DFT results

When Na2Mg(CO3)2 (R-3) is measured, the bulk modulus is 68.6 GPa (single crystal, synchrotron single-crystal XRD in a diamond-anvil cell). According to vdW-DF3-opt2, Reuss's bound, as under hydrostatic pressure, Na2Mg(CO3)2 in R-3 has a bulk modulus of 71 GPa.

Experimentally, Nb3Sn (Pm-3n) has a bulk modulus of 160 GPa (300 K). According to revPBE+D3, A15 Nb3Sn in Pm-3n has a bulk modulus of 183 GPa.

Experimentally, NaF (Fm-3m) has a bulk modulus of 51.4 GPa (4.2 K). At the MS2 level, rock-salt NaF in Fm-3m shows a bulk modulus of 51 GPa.

Experimentally, NaVSi2O6 (C2/c) has a bulk modulus of 114.7 GPa (single crystal, single-crystal XRD in diamond-anvil cell to 11 GPa). At the r²SCAN+U, Reuss's bound at 300 K level, natalyite (NaVSi2O6) shows a bulk modulus of 121 GPa.

Experimentally, ZnS (F-43m) has a bulk modulus of 76.37 GPa (zincblende). At the rev-vdW-DF2 level, cubic ZnS shows a bulk modulus of 73 GPa.

As measured, CuMnO2 (C2/m) has a bulk modulus of 116 GPa (monoclinic distorted delafossite, powder, synchrotron XRD in diamond anvil cell). According to r²SCAN+U, Reuss's bound, as under hydrostatic pressure, CuMnO2 in C2/m has a bulk modulus of 112 GPa.

Experiment gives V2O3 (R-3c) a bulk modulus of 171 GPa (karelianite, isothermal, pressure derivative assumed 4, high-pressure XRD). According to PET-OMat, Reuss's bound at 300 K, on a structure that the potential relaxed and DFT didn't, corundum-type V2O3 in R-3c has a bulk modulus of 189 GPa.

According to r²SCAN+rVV10, L12-ordered CoPt3 has a bulk modulus of 255 GPa.

In the lab, HoVO4 (I41/amd) shows a bulk modulus of 143 GPa (powder, high-pressure X-ray diffraction in argon). According to GGA-PBEsol, zircon-type HoVO4 has a bulk modulus of 145 GPa.

In the lab, PbCrO4 (P21/c) shows a bulk modulus of 57 GPa (powder, 295 K, X-ray diffraction in a diamond cell). According to LAK, Reuss's bound, as under hydrostatic pressure, PbCrO4 in P2_1/c has a bulk modulus of 49 GPa.

When Mg1.75SiH0.5O4 (alloy, hydrous wadsleyite, Imma) is measured, the bulk modulus is 153 GPa (single crystal, 298 K, K0' fixed at 4, X-ray diffraction). According to r²SCAN+D4, Mg7Si4O14(OH)2 in C2 has a bulk modulus of 150 GPa.

Experimentally, Sr(NO3)2 (Pa-3) has a bulk modulus of 33.7 GPa (at 293 K). At the rev-vdW-DF2 level, Sr(NO3)2 in Pa-3 shows a bulk modulus of 36 GPa.

Experiment gives TmZn (Pm-3m) a bulk modulus of 70.7 GPa (300 K). At the AM05 level, B2 TmZn shows a bulk modulus of 71 GPa.

In the lab, MnSiO3 (P21/c) shows a bulk modulus of 102 GPa (clinopyroxene P21/c). According to revTPSS, MnSiO3 in P2_1/c has a bulk modulus of 85 GPa.

Experiment gives HgTe (F-43m) a bulk modulus of 42.3 GPa. At the BLYP level, HgTe in F-43m shows a bulk modulus of 26 GPa.

As measured, EuMnO3 (Pnma) has a bulk modulus of 185 GPa (orthorhombic distorted perovskite, powder, 298 K, Birch-Murnaghan fit, synchrotron high-pressure XRD). At the PBE0, Reuss's bound, as under hydrostatic pressure level, orthorhombic EuMnO3 shows a bulk modulus of 149 GPa.

In the lab, Sc (P63/mmc) shows a bulk modulus of 56.7 GPa (α, hcp, 300 K). At the B3LYP level, alpha-Sc shows a bulk modulus of 58 GPa.

As measured, PrRu4P12 (Im-3) has a bulk modulus of 207 GPa (give or take 12, at room temperature, by x-ray diffraction under pressure, on a powder). According to r²SCAN, filled skutterudite PrRu4P12 has a bulk modulus of 174 GPa.

According to SCAN, Mn2Al3Si3O11(OH)3 in P2_1/m has a bulk modulus of 147 GPa.

When YbS (Fm-3m) is measured, the bulk modulus is 72 GPa (powder, high-pressure X-ray diffraction). According to OFR2, NaCl-type YbS has a bulk modulus of 72 GPa.

In experiments on LiCl (Fm-3m), the bulk modulus is 31.8 GPa (adiabatic). According to HSE06+D3, rock-salt LiCl in Fm-3m has a bulk modulus of 40 GPa.

In experiments on PbTe (Fm-3m), the bulk modulus is 45.6 GPa (rock salt, 0 K, ultrasonic wave velocity in single crystal). At the GGA-PBEsol level, rock-salt PbTe in Fm-3m shows a bulk modulus of 45 GPa.

Experiment gives Ta (Im-3m) a bulk modulus of 200 GPa (bcc). According to PBE+D3, bcc Ta has a bulk modulus of 207 GPa.

As measured, Y2Ti2O7 (Fd-3m) has a bulk modulus of 170.7 GPa (single crystal, resonant ultrasound spectroscopy). According to r²SCAN+D3, pyrochlore Y2Ti2O7 in Fd-3m has a bulk modulus of 207 GPa.

When NiSO4·H2O (C2/c) is measured, the bulk modulus is 60 GPa (monoclinic kieserite type (alpha), high-pressure crystallography). According to r²SCANh, NiSO4·H2O in C2/c has a bulk modulus of 69 GPa.

Experiment gives ScF3 (Pm-3m) a bulk modulus of 60 GPa (powder, high-pressure diffraction in silicone oil). At the r²SCAN+rVV10 level, ScF3 in Pm-3m shows a bulk modulus of 100 GPa.

In experiments on CoPdO2 (R-3m), the bulk modulus is 224 GPa (3-layer polytype, powder, high-pressure XRD to 10 GPa). At the RPBE level, delafossite CoPdO2 in R-3m shows a bulk modulus of 182 GPa.

When Bi2Se3 (R-3m) is measured, the bulk modulus is 53 GPa (rhombohedral tetradymite, 300 K, high-pressure powder XRD). According to rVV10, Reuss's bound, as under hydrostatic pressure, rhombohedral Bi2Se3 in R-3m has a bulk modulus of 36 GPa.

Measurements on CoS2 (Pa-3) find a bulk modulus of 94 GPa (X-ray diffraction in a diamond anvil cell). At the RPBE level, pyrite CoS2 shows a bulk modulus of 108 GPa.

Experiment gives AgGaS2 (I-42d) a bulk modulus of 67 GPa (chalcopyrite). According to OFR2, chalcopyrite AgGaS2 in I-42d has a bulk modulus of 73 GPa.

When NaNO2 (Imm2) is measured, the bulk modulus is 21.9 GPa (single crystal, X-ray diffraction in a diamond anvil cell). At the GGA-PBE level, ferroelectric NaNO2 shows a bulk modulus of 24 GPa.

Measurements on Mg (P63/mmc) find a bulk modulus of 35 GPa (hcp, 298 K). At the vdW-DF3-opt2 level, hcp Mg in P63/mmc shows a bulk modulus of 36 GPa.